DFT results

At the r2SCAN meta-GGA level, BaSi2 (barium disilicide) in P4_332 (biaxially strained by +2% in the (111) plane) shows an average volume per atom of 26.3 A^3/atom. When unstrained BaSi2 (P-3m1) is measured, the volume is 25.20 Å³/atom (diffraction). According to PET-OMAD-S (machine-learned potential), NbTa5N6 in P-6 has an average volume per atom of 11.3 A^3/atom. At the r2SCAN meta-GGA level, Al6CdZn2W3 in Fmmm shows an average volume per atom of 15.1 A^3/atom. According to r2SCAN meta-GGA, Ga2InN2Sb in P1 has an average volume per atom of 17.3 A^3/atom. At the HISS level, CrB-type yttrium monosilicide in Cmcm shows an average volume per atom of 21.4 A^3/atom. At the DFT (PBEsol) level, CdAs2 in I4122 shows an average volume per atom of 24.7 A^3/atom. According to rVV10, LaH2Br in R-3m (at 4.5 GPa) has an average volume per atom of 17.2 A^3/atom. According to optB88-vdW, SiCl3 in R-3 has an average volume per atom of 27.8 A^3/atom. At the r2SCAN+D4 level, Bi4Sb2Se3 in P-3m1 shows an average volume per atom of 30.3 A^3/atom. According to HSE06 hybrid DFT, Ni2InAuSn2 in P-4m2 has an average volume per atom of 18.8 A^3/atom. According to CAM-B3LYP, cubic antiperovskite SnBa3O has an average volume per atom of 33.4 A^3/atom. As measured, SnBa3O (Pm-3m) has a volume of 32.34 Å³/atom (diffraction). At the PET-OMat-S (machine-learned potential) level, SnSi3 in P-6m2 (-0.5% strain applied along the [0001] axis) shows an average volume per atom of 23.9 A^3/atom. According to r2SCAN meta-GGA, AgZn2AlSe4 in I-42m has an average volume per atom of 23.7 A^3/atom. At the rev-vdW-DF2 level, ZrS2 (zirconium disulfide) in P6_3mc shows an average volume per atom of 22.8 A^3/atom. At the PET-OMat-S (machine-learned potential) level, Cu2MgCa3 in P4/mmm (biaxially strained by -1% in the (100) plane) shows an average volume per atom of 25.0 A^3/atom. At the DFT (PBEsol) level, BiYLaTe in Cm shows an average volume per atom of 31.5 A^3/atom. At the PET-OMat-S (machine-learned potential) level, AlInN2 in P-4m2 shows an average volume per atom of 13.1 A^3/atom. According to DFT-LDA, GaPd2Mg in P6_3/mmc has an average volume per atom of 15.9 A^3/atom. At the vdW-DF3-opt2 level, AsSe (arsenic monoselenide) in R-3m shows an average volume per atom of 21.7 A^3/atom. When AsSe (P21/c) is measured, the volume is 26.63 Å³/atom (diffraction). According to MACE-MPA-0 (machine-learned potential), Cd3BaS4 in P4/mmm (at 2 GPa) has an average volume per atom of 23.7 A^3/atom. At the DFT-LDA level, titanium dioxide(B) (+1% strain applied along the [001] axis) shows an average volume per atom of 11.6 A^3/atom. In experiments on unstrained TiO2 (P42/mnm), the volume is 10.39 Å³/atom (300 K, diffraction). According to vdW-DF3-opt2, alpha-lithium iodate has an average volume per atom of 12.9 A^3/atom. When it is measured, the volume is 13.44 Å³/atom (diffraction). At the PET-OMat-S (machine-learned potential) level, CdZnSr4As4 in Cm shows an average volume per atom of 28.7 A^3/atom. According to r2SCAN+SOC, In3Pd2Mg in P6/mmm has an average volume per atom of 21.2 A^3/atom.